Simulation summary

CsTiTeSe in Cc
functional: SevenNet-0 (machine-learned potential)
bulk modulus: 11 GPa

Au4Zn in R-3m, (0001) surface, 11.4 Å film
functional: HSE06
remark: doubtful: it includes the strain energy of another functional's geometry
E_surf: 0.82 J m-2

Ti3Zn2Ga in P4/mmm, (110) surface, 5.9 Å film
functional: LDA
remark: doubtful: it includes the strain energy of another functional's geometry
E_surf: 2.18 J m-2

Ni₂CuAl₂ in P3m1, (112̄0) facet, 5.9 Å film
functional: r²SCAN
N(E) within ~0.2 eV of E_F: 0.548 states/eV per atom

Hf₂Co₄Ga₃ in C2/m, (110) facet, 11.1 Å film
functional: PBEsol
E_surf: 2.15 J m-2

Mg₃Y₃RhAgCu in P3, neutral N at an interstitial site, 27-atom cell, from the pure elements
functional: r²SCAN
energy of formation: -2.08 eV

TaNi₆In in P4/mmm, neutral In-on-Ta antisite, 32-atom cell
functional: BEEF-vdW
N(E) within ~0.4 eV of E_F: 0.747 states/eV per atom

Hf₃Co₂Zn₃ in P31m
functional: TM
N(E) within ~0.4 eV of E_F: 0.682 states/eV per atom

WCl₃Br in C2/m
functional: HSE06+D3(BJ)
remark: doubtful
calculated widest band gap in the vicinity of the Fermi level: 1.081 eV

Ti₂MnSeS₅ in Cm
functional: r2SCAN+rVV10
ΔE_f: -1.31 eV/atom

LaHfAu2Ga2 in P-6m2
functional: PBEsol
N(E) within ~0.2 eV of E_F: 0.670 states/eV per atom
Hill shear modulus: 52.50 GPa
VRH-averaged elastic modulus E: 135.6 GPa
elastic constant C11: 213.3 GPa
elastic constant C12: 93.03 GPa
elastic constant C13: 70.44 GPa

LaRuNiAs2 in P4/nmm, (100) surface, 8.5 Å film
functional: LDA
remark: doubtful: it includes the strain energy of another functional's geometry
E_surf: 1.55 J m-2

C40 vanadium disilicide, (112̄0) facet, 7.5 Å film
functional: r2SCAN+D3(BJ)
E_vac − E_F: 4.40 eV
lab value: VSi2 (P6222): work function 3.2 eV (298 K)

LiO in C2/m, Mg substituting for Li, 4.17% Mg
functional: mTASK
calculated widest band gap in the vicinity of the Fermi level: 2.459 eV
calculated energy gap between occupied and unoccupied states: 2.459 eV
lab value: undoped LiO (P63/mmc): optical gap 3.0 eV (powder, 295 K, UV/Vis diffuse reflectance)

BiSbTe₃ in Pmn2₁, nanosheet, 1 layer
functional: LDA
E_vac − E_VBM: 5.03 eV

CaRhN in P4/mmm
functional: PBEsol
N(E) within ~0.2 eV of E_F: 0.443 states/eV per atom
Fermi velocity averaged over the Fermi surface: 6.277 10⁵ m/s
Hill shear modulus: 52.37 GPa
VRH-averaged elastic modulus E: 136.5 GPa
elastic constant C11: 106.0 GPa
elastic constant C12: 82.17 GPa

Sn₂TiO₄ in P4₂/mbc, substitutional Lu on the Ti site, 1 in 4
functional: SevenNet-0 (machine-learned potential)
substitutional energy: -0.71 eV

ZrTi₅C₆ in C2/m, substitutional N on the C site (site 1 of 2), 1 in 18
functional: r²SCAN
N(E) within ~0.4 eV of E_F: 0.149 states/eV per atom

Co2AlSi in P4/mmm, (110) surface, 11.4 Å film
functional: r²SCAN
E_vac − E_F: 4.95 eV

HfS2 in Fd-3m, (001) surface, 10.2 Å film
functional: r2SCAN+D3(BJ)
calculated lowest direct bandgap: 1.078 eV

yttrium(II) oxide (YO) in R3̄m
functional: r²SCAN
a: 3.594 Å
c lattice constant: 19.38 Å

2H-tantalum disulphide in P6₃/mmc, nanosheet, 3 layers
functional: r2SCAN+D3(BJ)
remark: doubtful: the average over energy may be far from the value at the Fermi level itself, and can even change the other way
N(E) within ~0.2 eV of E_F: 0.758 states/eV per atom

MgCdSSe in Pmn21, (100) surface, 10.4 Å film
functional: rev-vdW-DF2
remark: doubtful: it includes the strain energy of another functional's geometry
E_surf: 0.51 J m-2

BaSrCa₂Bi₂S in Fmm2
functional: HSE06
theoretical density: 5.081 g cm⁻³
mean nearest-neighbour distance: 3.009 Å
⟨d_NN⟩ for Sr: 2.989 Å
⟨d_NN⟩ for Ba: 3.193 Å